When Cd<sub>2</sub>Zn<sub>3</sub>S<sub>3</sub>Se<sub>2</sub> (R3m) (+1.6% biaxial strain in the (0001) plane) is calculated with WC, the hole effective mass (harmonic mean over directions) is 0.325 m_e.

We ran PBEsol on Al<sub>3</sub>As<sub>2</sub>Sb (P3m1) (remark: without LO-TO splitting) and found that its highest optical phonon frequency at Γ is 373 cm⁻¹.

We ran MACE-MPA-0 (machine-learned potential) on Hf<sub>2</sub>NbCr<sub>2</sub>N<sub>5</sub> (R3m) and found that its lowest q = 0 optical phonon frequency ν<sub>opt</sub> (minus sign if imaginary) is 79.92 cm⁻¹.

We ran PET-OMat-S+D3(BJ) (machine-learned potential) on CdZnSe2 (P3m1) and found that its V/N is 26 Å³ per atom.

We ran r2SCAN on rock-salt ScN (Fm-3m) and found that its polycrystalline Poisson's ratio ν (Hill average) is 0.189, its polycrystalline longitudinal sound velocity is 10.14 km s⁻¹, its aggregate shear-wave velocity V<sub>S</sub> is 6.281 km s⁻¹ and its elastic Debye temperature θ<sub>D</sub> is 914.7 K. In the lab, it shows a Debye temperature of 721 K.

We ran PBE on alpha-quartz GeO2 (P3221) (+1.5% biaxial strain in the (11-20) plane, other dimensions held) and found that its E<sub>strained</sub> − E<sub>unstrained</sub> is 1.558 meV/atom and its average in-plane stress (tensile positive) is 1.449 GPa.

When rock-salt HfN (Fm-3m) (at 3 GPa) is calculated with MACE-MPA-0 (machine-learned potential), the V/N is 12 Å³ per atom. Experimentally, HfN (Fm-3m) at ambient pressure has a volume of 11.53 Å³/atom (diffraction).

We ran PBEsol on CdIn<sub>4</sub>As<sub>4</sub>S (R3m) (+1% biaxial strain in the (10-10) plane) and found that its V/N is 28 Å³ per atom.